Computed values

Calculations on ordered HfSe1.4Te0.6 [P3m1, #156] ([11-20]–[0001] shear strain: +3.38%) with PBE+D3(BJ) yield an average DOS within approximately ±0.4 eV of the Fermi level of 0.189 states/eV per atom, a ΔE vs. the undeformed cell of 1.416 meV per atom and a τ of 0.530 GPa.
With PBEsol, we obtain for MoNbN2 [R-3m, #166] a mass density of 8.835 g/cm³, an avg. NN distance r_NN of 2.167 angstrom, an a of 3.091 angstrom, a length of lattice vector c of 14.78 angstrom and an avg. NN distance at the Nb site (6 neighbors) of 2.172 angstrom.
Calculations on Ga4PAs2Sb [Cm] with PET-OMAD-S (machine-learned potential) yield a frequency of the lowest Γ-point optical mode (negative values denote imaginary frequencies) of 52.91 cm-1.
With PBE+D2, we obtain for FeCuC2O6 [R-3, #148] (remark: doubtful: the gap is so narrow that the bands may be crossed or inverted) a calculated bandgap of 0.03 eV.
Calculations on ZnSnO2 [P4mm, #99] with LDA (remark: doubtful: the cell is unstable against strain in DFT) yield an elastic constant C11 of 104.6 GPa, an elastic constant C12 of 94.13 GPa, an elastic constant C13 of 7.73 GPa, an elastic constant C33 of 19.49 GPa and an elastic constant C44 of -8.30 GPa.
Calculations on WVO5 [I4mm, #107] with PBE yield a volume per atom of 16.9 Å³/atom.
With PBE, we obtain for polar orthorhombic zirconium oxide ([001] axis strained uniaxially by +0.8%) (remark: without LO-TO splitting) a highest phonon wavenumber at q = 0 (without LO–TO splitting) of 697 cm-1. Experimentally, unstrained ZrO2 (monoclinic, P21/c) has a highest zone-centre phonon of 753 cm⁻¹ (powder, Raman spectroscopy).
With PET-MAD-S 1.6 (machine-learned potential), we obtain for rock-salt PbSe [Fm-3m] (remark: doubtful: it includes the strain energy of another functional's geometry) a ΔH_f of -0.69 eV atom⁻¹. When it is measured, the formation enthalpy is -99.2 kJ/mol (give or take 0.031, by oxide-melt solution calorimetry).
With MS2, we obtain for a 2D sheet of ordered Hf0.5Zr0.5AsBr (remark: doubtful) an average DOS within approximately ±0.2 eV of the Fermi level of 0.185 states/eV per atom.
Calculations on soda niter (sodium nitrate) with LDA yield a K_0 of 40 GPa. Experiment gives it a bulk modulus of 26.7 GPa.
Calculations on B2 MnPd with MS2 (remark: not the ground state) yield a net magnetization of 2.27 μB per atom.
Calculations on ordered Al0.5Ga0.5As [Pmn21, #31] with PET-MAD-S 1.6+D3(BJ) (machine-learned potential) yield a volume per atom of 22.5 Å³/atom.
With PBEsol, we obtain for a 2D sheet of SnSe2 (tin(IV) selenide) an ionization potential (IP) of 6.07 eV.
With HSEsol, we obtain for ScGe2SbTe5 [P3m1, #156] (+0.75% (0001) biaxial strain) a calculated bandgap of 0.63 eV.
Calculations on In (indium) [Fm-3m, #225] with r²SCAN+D3(BJ) yield a volume per atom of 25.4 Å³/atom. Experiment gives In (I4/mmm) a volume of 25.49 Å³/atom (diffraction).
With SCAN, we obtain for TiSiO4 (titanium orthosilicate) [P2, #3] ([010] axis strained uniaxially by -1.2%) (remark: doubtful) a hole effective mass m_h* harmonically averaged over directions of 2.140 m0.
With PBE, we obtain for SnCuIn2 [P21/m, #11] an average DOS within approximately ±0.2 eV of the Fermi level of 0.395 states/eV per atom.
Calculations on T-lanthanum cuprate [I4/mmm, #139] with PBEsol yield an average DOS within approximately ±0.4 eV of the Fermi level of 0.155 states/eV per atom.
With AM05, we obtain for PtHfSi [Pnma, #62] a volume per atom of 15.8 Å³/atom. Experimentally, PtHfSi (Pnma) has a volume of 15.91 Å³/atom (diffraction).
Calculations on L12 InAg3 (biaxially strained by +1.5% in the (110) plane, cell otherwise fixed) with PBEsol yield an avg. NN distance r_NN of 2.926 angstrom, a minimum distance from Ag to its nearest neighbors of 2.926 angstrom and a maximum first-shell Ag–neighbour separation r_max of 2.970 angstrom.
Calculations on zinc-blende aluminum arsenide (-1% (001) biaxial strain) with PBEsol yield a hole effective mass m_h* harmonically averaged over directions of 0.221 m0, a ΔE vs. the undeformed cell of 1.568 meV per atom and an average in-plane stress (tensile positive) of -1.084 GPa.
Calculations on h-BN [P63/mmc] (-1% biaxial strain in the (0001) plane) with LDA yield a volume per atom of 8.4 Å³/atom. Experimentally, unstrained BN (P63/mmc) has a volume of 9.04 Å³/atom (diffraction).
With PBEsol, we obtain for TaPF [Cmmm, #65] an average DOS within approximately ±0.2 eV of the Fermi level of 0.414 states/eV per atom.
With PBEsol, we obtain for Nb2TaHfC4 [C2/m, #12] (-3% (001) biaxial strain) a volume per atom of 10.8 Å³/atom.